Simulation summary

wurtzite SiGe; LDA; cell volume per atom: 20.6 A^3/atom
alpha-cristobalite silica (P4<sub>1</sub>2<sub>1</sub>2, No. 92), -1.5% [001] uniaxial strain; PBE; cell volume per atom: 15.1 A^3/atom; vs experiment: unstrained SiO2 (P41212): volume 14.11 Å³/atom (10 K, diffraction)